Computed values

Formula, Symmetry, System, Method, Result, measured
ordered K0.5Na0.5I, "R-3m, No. 166", -3% equibiaxial strain in (0001), DFT-PBEsol, strain perpendicular to the (0001) plane 2.986 %, -
Mn3SnC, Pm-3m, "+2% biaxial strain in the (001) plane, other dimensions held", DFT-PBEsol, DOS within ~0.2 eV of EF 0.944 states/eV per atom; spin polarization near the Fermi level -23.83 %; largest local spin magnetic moment μ_spin 1.248 μB, "Mn3SnC (Pm-3m): ordered moment 2.3 μB (for Mn, give or take 0.1, the larger of two different Mn moments, at 6 K, by neutron diffraction, on a powder)"
Janus SnSSe, -, at 0.5 gigapascals, GW (G0W0 from LDA), calculated minimum vertical band gap 1.680 eV, -
Ba2ZrTiO6, P4mm, -, DFT-PBE, calculated minimum vertical band gap 2.411 eV, -